Benchmark for Cd2PCl2 (P21/c)

### Volume
| source | value | notes |
|---|---|---|
| r2SCAN+rVV10 | 23.8 Å³/atom | calculated |
| r2SCAN | 24.33 Å³/atom | calculated |
| PBE | 25.25 Å³/atom | calculated |
| measured | 23.90 Å³/atom | diffraction |